At the GLLB-SC level, SiO2 in P6222 (+2% uniaxial strain along [0001], other dimensions held) shows a calculated Eg (direct) of 9.791 eV. In experiments on unstrained SiO2 (P42/mnm), the optical gap is 8.75 eV (single crystal, 290 K, optical absorption threshold).
According to rev-vdW-DF2, MoCrS2Se2 in P3m1, #156 (under biaxial strain of +2.4% in the (0001) plane) has an E(ε) − E(0) of 13.02 meV/atom and a direction-averaged in-plane stress σip (positive for tension) of 4.777 GPa.
At the r2SCAN level, CsPb4As3 in P4/mmm, #123 shows a density of 6.894 g cm⁻³, a nearest-neighbor distance averaged over all atoms of 3.135 angstrom, a lattice parameter along the a axis of 5.034 angstrom, a cell parameter along the c axis of 11.28 angstrom and a ⟨dNN⟩ (Pb site, 9-fold coordination) of 3.347 angstrom.
According to PBE+D3(BJ), In3GaTeSe3 in P3m1, #156 (under biaxial strain of -1.2% in the (0001) plane) has a lattice parameter along the a axis of 3.981 angstrom, a cell parameter along the c axis of 33.70 angstrom, a density of 5.593 g cm⁻³, a nearest-neighbor distance averaged over all atoms of 2.642 angstrom, a distance from tellurium to the closest atom in its first coordination shell of 2.783 angstrom and a maximum distance from Te to its first-shell neighbors of 2.785 angstrom.
At the r2SCAN+rVV10 level, TiWO5 in Pm (remark: doubtful: it includes the strain energy of another functional's geometry) shows an E_form of -2.69 eV/atom.
According to PBEsol+U, LiFePO4 in I-4, #82 (NSP calculation) has an average volume per atom of 11.8 A^3/atom. Measurements on LiFePO4 (Pnma) find a volume of 10.39 Å³/atom (293 K, diffraction).
According to SevenNet-0 (machine-learned potential), HgTe in F-43m has an average volume per atom of 37.0 A^3/atom. Experimentally, it has a volume of 33.50 Å³/atom (diffraction).
According to PBEsol, Pd5NiTe6 in P-3m1 (-2.25% uniaxial strain along [0001]) has a calculated energy band gap of 0.00 eV.
According to PBE+U, Mg4FeGaO7 in P6_3/mmc, #194 has a magnetic moment of 0.39 μB/atom.
According to vdW-DF-cx, Pb3CGe2 in Cm has a DOS within ~0.4 eV of EF of 0.295 states/eV per atom.
According to PET-OMat-S (machine-learned potential), Fe3Co2Pt in Cmmm has an average volume per atom of 12.4 A^3/atom.
At the PBEsol level, MgScGaO4 in R3m, #160 shows a lowest ω_opt(Γ) (< 0 if imaginary) of 120.0 1/cm.
At the vdW-DF-cx level, YI in P-3m1 shows a lowest ω_opt(Γ) (< 0 if imaginary) of 36.22 1/cm.
At the PBEsol level, Zr2CN in Pmmn shows an energy difference ΔE with respect to the Fmmm phase of 1.17 meV/atom.
According to SevenNet-l3i5 (machine-learned potential), YP in Fm-3m (remark: without LO-TO splitting) has a highest-frequency Γ mode without LO–TO splitting of 218 1/cm.
According to PBE, CaCdSbI in Pmm2, #25 (pressurized to 1 GPa) has a lowest ω_opt(Γ) (< 0 if imaginary) of 24.11 1/cm.
According to GW (G₀W₀@PBEsol), AlNbO4 in Cmmm, #65 (+2% biaxial strain in (001), no Poisson relaxation) has a calculated Eg (direct) of 2.940 eV.
According to PBE, Sr2SbTaO6 in I4/m, #87 has a lowest ω_opt(Γ) (< 0 if imaginary) of -126.8 1/cm.
According to r2SCANh, La2ScYO6 in P2_1/c, #14 has a calculated Eg (direct) of 5.873 eV.
According to PET-OMat-S (machine-learned potential), WGe in P-6m2, #187 has an average volume per atom of 15.9 A^3/atom.
According to PBE, InNaO in P4/mmm has an average volume per atom of 17.6 A^3/atom.
According to PBE, a sheet of HfNbS4 (+1.2% uniaxial strain along a shortest lattice vector) has a DOS within ~0.2 eV of EF of 0.379 states/eV per atom.
At the MACE-MPA-0 (machine-learned potential) level, HfTaNbC3 in P3m1 shows an elastic modulus C44 of 229.1 GPa, a ν_VRH of 0.240, an isotropic aggregate VP of 7.242 km/s, an aggregate shear-wave velocity VS of 4.238 km/s and a θD from the mean sound velocity of 617.4 K.
At the PBE level, Ge2SSe in R-3m, #166 shows a density of 4.981 g cm⁻³, a nearest-neighbor distance averaged over all atoms of 2.756 angstrom, a lattice parameter along the a axis of 3.925 angstrom, a cell parameter along the c axis of 19.21 angstrom and a ⟨dNN⟩ (Ge site, 6-fold coordination) of 2.775 angstrom.
At the PBEsol level, Nd2HgSiO6 in P4/mmm shows a DOS within ~0.2 eV of EF of 1.211 states/eV per atom, a spin polarisation of the electronic states near the Fermi level of 97.39 % and a largest on-site spin moment of 3.153 Bohr magnetons.
According to LDA, MgCd3S2Se2 in P3m1 has an electron effective mass of 0.10 mₑ.
According to PET-OMat-S (machine-learned potential), CoRuSi2 in P4mm, #99 has an average volume per atom of 12.4 A^3/atom.
At the r2SCAN level, Ag2Nb3S6Te in Amm2, #38 shows a calculated energy band gap of 0.00 eV.
At the PBE+D3(BJ) level, AlB5N3P3 in Cm, #8 (under biaxial strain of -1.6% in the (001) plane) shows an average volume per atom of 11.6 A^3/atom.
At the WC level, Co4Ni3Cu in Pmmm, #47 (remark: doubtful: it includes the strain energy of another functional's geometry) shows an E_form of 0.08 eV/atom.
According to PBE+D3(BJ), Ga2PSb in R3m, #160 (in the unit cell of Ga2AsSb) has a DOS within ~0.2 eV of EF of 0.060 states/eV per atom.
According to r2SCAN, HfZr2TiO8 in Cm, #8 (+1.5% biaxial strain in (010), no Poisson relaxation) has an E(ε) − E(0) of 7.525 meV/atom and a direction-averaged in-plane stress σip (positive for tension) of 6.115 GPa.